Simulation summary

* copper gallium sulfide (CuGaS2) (P63/mmc): PBEsol hole conductivity effective mass (directional harmonic mean) 0.600 m0, modulus of rigidity (Hill average) 19.83 GPa, VRH-averaged elastic modulus E 54.79 GPa, single-crystal elastic constant C11 99.27 GPa, single-crystal elastic constant C12 40.60 GPa; vs observed: CuGaS2 (I-42d): hole mass = 0.69 m_e (single crystal, Hall-effect analysis)
* α-gallium oxide: PBEsol hole conductivity effective mass (directional harmonic mean) 1.375 m0
* AlIn4GaTe3Se3, isolated sheet, -0.75% biaxial strain in its plane: PBE hole conductivity effective mass (directional harmonic mean) 2.901 m0, E(ε) − E(0) 0.862 meV/atom, avg. in-plane σ_2D (tension > 0) -0.504 N/m
* Al2SbAs (P-4m2): PBE hole conductivity effective mass (directional harmonic mean) 0.175 m0, modulus of rigidity (Hill average) 33.38 GPa, VRH-averaged elastic modulus E 83.77 GPa, single-crystal elastic constant C11 107.5 GPa, single-crystal elastic constant C12 21.97 GPa
* Ga2CS (P3m1): PBEsol hole conductivity effective mass (directional harmonic mean) 0.290 m0
* Pb2STe (Pm): PBEsol hole conductivity effective mass (directional harmonic mean) 0.143 m0
* Li9P2N (R-3m): GLLB-SC hole conductivity effective mass (directional harmonic mean) 1.071 m0
* NaLiI6O16 (P-4), -0.8% biaxial strain in the (100) plane: PBE (remark: doubtful: the cells may differ in a second way, such as a distortion that only some of them made, so their differences needn't come from the stated change) hole conductivity effective mass (directional harmonic mean) 3.762 m0, E(ε) − E(0) -0.927 meV/atom, average in-plane stress (tensile positive) -0.239 GPa
* MgZnO2 (P-3m1), -1.2% uniaxial strain along [11-20]: LDA hole conductivity effective mass (directional harmonic mean) 1.194 m0
* Ti4PdPt3Ge4 (P-43m): LDA hole conductivity effective mass (directional harmonic mean) 0.704 m0
* NaLaZr2O6 (I-42m): PBE hole conductivity effective mass (directional harmonic mean) 1.270 m0
* Li8SiGeO8 (Amm2), +0.8% uniaxial strain along [010]: GLLB-SC (remark: doubtful) hole conductivity effective mass (directional harmonic mean) 3.333 m0
* Pb3WO5BrCl (Cmcm), -3% biaxial strain in the (010) plane, other dimensions held: PBE hole conductivity effective mass (directional harmonic mean) 0.799 m0, E(ε) − E(0) 15.49 meV/atom, average in-plane stress (tensile positive) -4.465 GPa
* Sr2ZrSnO6 (P4/mmm), on the lattice of Ba2ZrSnO6: LDA (remark: doubtful) hole conductivity effective mass (directional harmonic mean) 1.162 m0
* laffittite (AgHgAsS3), -3% biaxial strain in the (001) plane: LDA (remark: doubtful) hole conductivity effective mass (directional harmonic mean) 0.945 m0
* Pb3Zr2O7 (I4/mmm): r2SCAN+rVV10 hole conductivity effective mass (directional harmonic mean) 0.554 m0